Computed values

## NbOBrI2 (C2/m)
r2SCAN+D3(BJ) results
cell volume per atom: 29.4 Å3/atom

## Al2B2N3As (P3m1)
rev-vdW-DF2 results
cell volume per atom: 12.8 Å3/atom

## LaMnPtGe2 (I-4m2), -1% isotropic strain within the (001) plane
DFT-PBEsol results
cell volume per atom: 18.5 Å3/atom

## ZrVCu2Si4 (P4mm)
DFT-HSE06 results
cell volume per atom: 13.9 Å3/atom

## La2Pd4GaAl3 (P-4m2), -3.6% uniaxial strain along [001]
MS-PBEl results
cell volume per atom: 19.5 Å3/atom

## Zr3CrAl3Si2 (P-62m)
SevenNet-l3i5 (machine-learned potential) results
cell volume per atom: 17.0 Å3/atom

## Cd5ZnS4Te2 (P3m1)
DFT (LDA) results
cell volume per atom: 25.6 Å3/atom

## tetragonal PtS, +0.75% isotropic strain within the (001) plane
DFT-PBEsol results
cell volume per atom: 18.4 Å3/atom
experiment: unstrained PtS (P42/mmc): volume = 18.36 Å³/atom (diffraction)

## Ni2GeSi (P4/nmm)
DFT (LDA) results
cell volume per atom: 11.9 Å3/atom

## Al4ZrTi2O12 (R-3), [11-20] axis strained uniaxially by -3%
rigid-ion Morse (force field) results
cell volume per atom: 9.6 Å3/atom

## MnNi2In3 (P4/mmm)
DFT-r2SCAN results
cell volume per atom: 16.1 Å3/atom

## güggenite (MgCu2O3)
DFT-PBEsol results
cell volume per atom: 9.9 Å3/atom
experiment: volume = 9.94 Å³/atom (diffraction)